[PET-OMat-S (machine-learned potential)] TaNb5N6 (P-62m): elastic constant C44 = 181.3 GPa, Poisson's ratio (Hill average) = 0.271, longitudinal speed of sound in a polycrystal = 7.806 km/s, transverse speed of sound in a polycrystal = 4.373 km/s, elastic Debye temperature = 653.5 K
[PET-OMAD-S (machine-learned potential)] RuAl2 (I4/mmm): elastic constant C44 = 146.8 GPa, Poisson's ratio (Hill average) = 0.231, longitudinal speed of sound in a polycrystal = 7.038 km/s, transverse speed of sound in a polycrystal = 4.163 km/s, elastic Debye temperature = 574.3 K [observed: RuAl2 (orthorhombic TiSi2 type, Fddd): Debye temperature 520 K (ceramic, from elastic constants, ultrasonic pulse echo)]
[PET-OMat-S (machine-learned potential)] Mn3Co4Si (I4/mmm): elastic constant C44 = 138.8 GPa, Poisson's ratio (Hill average) = 0.293, longitudinal speed of sound in a polycrystal = 6.658 km/s, transverse speed of sound in a polycrystal = 3.600 km/s, elastic Debye temperature = 532.2 K
[GGA-PBEsol] ScZrRuFe (F-43m): elastic constant C44 = 58.02 GPa, Poisson's ratio (Hill average) = 0.308, longitudinal speed of sound in a polycrystal = 5.826 km/s, transverse speed of sound in a polycrystal = 3.066 km/s, elastic Debye temperature = 408.2 K
[PET-OMat-S (machine-learned potential)] AgCoB (P4/nmm): elastic constant C44 = 42.92 GPa, Poisson's ratio (Hill average) = 0.309, longitudinal speed of sound in a polycrystal = 5.132 km/s, transverse speed of sound in a polycrystal = 2.696 km/s, elastic Debye temperature = 397.8 K
[SevenNet-l3i5 (machine-learned potential)] YTlGeCl6 (P312): elastic constant C44 = 5.10 GPa, Poisson's ratio (Hill average) = 0.429, longitudinal speed of sound in a polycrystal = 2.437 km/s, transverse speed of sound in a polycrystal = 0.859 km/s, elastic Debye temperature = 90.87 K
[PET-OMAD-S (machine-learned potential)] In3Al4As7 (R3m): elastic constant C44 = 25.05 GPa, Poisson's ratio (Hill average) = 0.293, Vickers hardness (empirical estimate) = 4.396 GPa, longitudinal speed of sound in a polycrystal = 4.638 km/s, transverse speed of sound in a polycrystal = 2.511 km/s, elastic Debye temperature = 285.0 K
[GGA-PBEsol] RhRuAl2 (Fm-3m): elastic constant C44 = 128.4 GPa, Poisson's ratio (Hill average) = 0.253, longitudinal speed of sound in a polycrystal = 6.912 km/s, transverse speed of sound in a polycrystal = 3.975 km/s, elastic Debye temperature = 557.5 K
[PET-OMat-S (machine-learned potential)] Mn2CdGe (I4mm): elastic constant C44 = 32.12 GPa, Poisson's ratio (Hill average) = 0.161, longitudinal speed of sound in a polycrystal = 3.313 km/s, transverse speed of sound in a polycrystal = 2.106 km/s, elastic Debye temperature = 274.0 K
[GGA-PBEsol] AuSnSb (F-43m): elastic constant C44 = 9.41 GPa, Poisson's ratio (Hill average) = 0.411, longitudinal speed of sound in a polycrystal = 3.216 km/s, transverse speed of sound in a polycrystal = 1.252 km/s, elastic Debye temperature = 143.8 K
[GGA-PBEsol] NaAg3ZrTe4 (P-43m): elastic constant C44 = 3.15 GPa, Poisson's ratio (Hill average) = 0.419, longitudinal speed of sound in a polycrystal = 2.681 km/s, transverse speed of sound in a polycrystal = 1.000 km/s, elastic Debye temperature = 107.2 K
[DFT-LDA] BaGa2Te4 (P4/nbm): elastic constant C44 = 14.88 GPa, highest zone-centre vibration of the computed cell = 233.2 cm⁻¹, Poisson's ratio (Hill average) = 0.270, longitudinal speed of sound in a polycrystal = 2.889 km/s, transverse speed of sound in a polycrystal = 1.622 km/s, elastic Debye temperature = 168.5 K
[PET-MAD-S 1.6 (machine-learned potential)] MgZn7SSe7 (P3m1): elastic constant C44 = 21.93 GPa, Poisson's ratio (Hill average) = 0.304, longitudinal speed of sound in a polycrystal = 4.448 km/s, transverse speed of sound in a polycrystal = 2.359 km/s, elastic Debye temperature = 276.9 K
[GGA-PBEsol] MgHg2S3 (P3m1): elastic constant C44 = 14.23 GPa, Poisson's ratio (Hill average) = 0.375, longitudinal speed of sound in a polycrystal = 3.687 km/s, transverse speed of sound in a polycrystal = 1.650 km/s, elastic Debye temperature = 191.0 K
[PET-OMat-S (machine-learned potential)] SrZn2GaSi (I4mm): elastic constant C44 = 46.96 GPa, Poisson's ratio (Hill average) = 0.202, longitudinal speed of sound in a polycrystal = 4.575 km/s, transverse speed of sound in a polycrystal = 2.796 km/s, elastic Debye temperature = 338.6 K
[GGA-PBEsol] Y2CuGa (Fm-3m): elastic constant C44 = 43.13 GPa, Drude plasma energy (mean over directions) = 2.473 eV, resistivity times mean free path, ρλ (mean over directions) = 20.75 10⁻¹⁶ Ω m², Poisson's ratio (Hill average) = 0.291, longitudinal speed of sound in a polycrystal = 4.510 km/s, transverse speed of sound in a polycrystal = 2.448 km/s